Calculated properties

compound  symmetry  case  theory  result  experiment
Sc2UO6  P-31m  -  r2SCAN  K_0 186 GPa  -
PdSbAs  Pmn21  -  r2SCAN+rVV10, harmonic  r2SCAN minimum phonon frequency ω_min over cell-doubling modes (< 0 if imaginary) 54 cm^-1; highest zone-centre mode frequency from r²SCAN, neglecting LO–TO splitting 229 cm^-1; lowest Γ-point optical phonon frequency (r2SCAN, negative if imaginary) 84 cm^-1; average phonon frequency (r2SCAN) 155 cm^-1; r2SCAN-calculated energy of zero-point motion 28.8 meV atom⁻¹; ω_upper/ω_lower of the lowest phonon gap (r2SCAN, 1 if none) 1  -
Ti9SnO20  C2/m  -  r2SCAN with independent particles and HSE06's gap, at 589 nm  optical birefringence at λ = 589 nm (provided ħω is below the direct bandgap) 0.204; n at 589 nm (for ħω < direct E_g) 2.47  -
RbNi4As3  P4/mmm  wavelength: 633, thickness: 10  PBEsol  CIE b* 18; C* (CIE L*C*h) 18; α_sol (flat surface) 44 %; luminous transmittance in daylight (10 nm film) 41 %; width of the hyperbolic energy window 0.56 eV; difference in reflectivity between polarization directions at a wavelength of 633 nm 13 points  -
hexagonal Mn3Ge  P63/mmc  -  r2SCAN  largest site-resolved magnetic moment 3.67 μ_B; saturation magnetic polarisation J_s 0.56 T; spin polarization ratio at the Fermi energy (absolute value) 27 %; magnetic energy difference ΔE = E_other − E_FM (lowest-energy other order) -88 meV per magnetic atom  ordered moment 2.2 μB (for Mn, give or take 0.1, at 10 K, by polarised neutron diffraction, on a single crystal); Mn3Ge (D0_22, I4/mmm): saturation magnetisation 0.09 T (298 K)
ZnGeAsP  I212121  -  an optimally tuned hybrid with spin-orbit coupling  calculated band gap 1.63 eV  -
Cd2Sn2Sb3P  C2  -  r2SCAN  shear modulus G 22 GPa; E-modulus 58 GPa  -
Y2GeCl2  R-3m  -  HSE06  calculated band gap 0.51 eV  -